Co2NiSi6 (space group P-3m1) by PET-OMat-S (machine-learned potential) → volume 12.9 Å³/atom
K2NiF4-type Sr₂ZrO₄ by rigid-ion Morse (force field) → volume 15.8 Å³/atom
Pt2GeSi (space group P21/m) by r2SCAN → volume 15.8 Å³/atom
6H-ZnS by Stillinger-Weber (force field) → volume 19.8 Å³/atom; vs experiment: ZnS (10-layer polytype, P63mc): volume 19.76 Å³/atom (diffraction)